PBEsol+DMFT predicts that V_S^0 (site 4 of 4) in TaNb2MoS8 (space group #187) (48-atom cell) has a maximum dynamically screened moment of a d shell in the paramagnetic state of 0.244 μ_B and a largest instantaneous d-electron local moment of 1.746 μ_B.

DFT (LDA) gives the (110) surface of Sc5NiAg4 (space group P4/mmm) (6.9 Å film) a WF of 3.20 eV.

HISS predicts that the (010) surface of FeCo5Al6 (space group Cmmm) (18.0 Å film) (remark: doubtful: it includes the strain energy of another functional's geometry) has a surface energy of 2.86 J/m2.

MS-PBEl predicts that a (10-11) slab of TaNb6Co6 (space group #166) (4.2 Å film) (remark: doubtful) has a WF of 3.94 eV.

DFT-r2SCAN gives CdZn2STe2 (space group #156) a me* of 0.14 mₑ.

TM predicts that Hf4Nb2TiC7 (space group #44) has a density of states within about 0.4 eV of the Fermi energy of 0.247 states/eV per atom.

DFT-r2SCAN predicts that a (11-20) slab of NiCuAl2 (space group #160) (6.8 Å film) has a surface energy of 1.43 J/m2.

DFT-r2SCAN predicts that the (110) surface of RuCuGa2 (space group P4/mmm) (4.4 Å film) has a surface energy of 1.32 J/m2.

DFT-r2SCAN predicts that a (11-20) slab of InScO3 (space group #160) (6.8 Å film) has a surface energy of 1.07 J/m2.

HSE12 gives a (001) slab of VOF (space group #92) (4.6 Å film) (remark: doubtful: this k-mesh is coarse for a metal) an ionization potential of 5.47 eV.

BEEF-vdW gives V_Ag^0 in Ti3AgAl4 (space group #10) (32-atom cell, from the pure elements) (remark: doubtful: it includes the strain energy of another functional's geometry) a formation energy E_f of 0.63 eV.

DFT-r2SCAN predicts that MgInVO4 (space group Imma) has a lattice parameter a of 6.040 Å, a lattice parameter b of 6.206 Å and a lattice constant c of 8.806 Å.

DFT-PBEsol predicts that Fe3Ge (space group #223) has a density of states within about 0.4 eV of the Fermi energy of 0.736 states/eV per atom, a degree of spin polarisation around EF of -10.13 % and a max. atomic spin moment ms of 2.320 μ_B. Measurements on Fe3Ge (Pm-3m) find an ordered moment of 2.2 μB (for Fe, magnetization and Mossbauer spectroscopy).

DFT-PBEsol gives a (100) slab of Ba4LaO5 (space group #79) (4.3 Å film) a surface energy of 0.59 J/m2.

DFT-r2SCAN gives H_i^0 in Pd2InO4 (space group #88) (28-atom cell, from the pure elements) a formation energy E_f of -0.77 eV.

DFT-HSE06 predicts that a (11-20) slab of SrNi2Ge (space group #166) (8.2 Å film) (remark: doubtful: it includes the strain energy of another functional's geometry) has a surface energy of 1.21 J/m2.

DFT-r2SCAN predicts that As_Ge (site 3 of 5) in Ge5Si2C (space group #6) (1 in 20) (remark: doubtful: a missing or small moment may come from starting with too little spin, or none) has a density of states within about 0.4 eV of the Fermi energy of 0.149 states/eV per atom.

DFT-PBEsol gives a (11-20) slab of WC-type RuB (8.5 Å film) a WF of 4.42 eV.

MS1 predicts that Sc_K^0 in KScSeTe (space group #160) (28-atom cell) has a total spin moment per cell of 1.999 μ_B and a max. atomic spin moment ms of 0.730 μ_B.

r2SCAN+D3(BJ) predicts that ScTaO4 (space group #10) has a computed band gap Eg of 3.91 eV.

DFT (LDA) predicts that a sheet of TlCuSe (space group #129) (2 layers) has an EA of 3.19 eV.

DFT-r2SCAN gives Ag2Pd3Sn (space group #12) a shortest interatomic distance of 2.762 Å.

DFT-PBEsol predicts that Li2SnI4 (space group P-1) has a lattice parameter a of 4.393 Å, a lattice parameter b of 7.312 Å and a lattice constant c of 8.145 Å.

MS0 gives Lu_Hf in HfZr2S4Se2 (space group #156) (1 in 4) a computed width of the largest electronic gap close to EF of 0.565 eV and a computed energy gap between occupied and unoccupied states of 0.000 eV.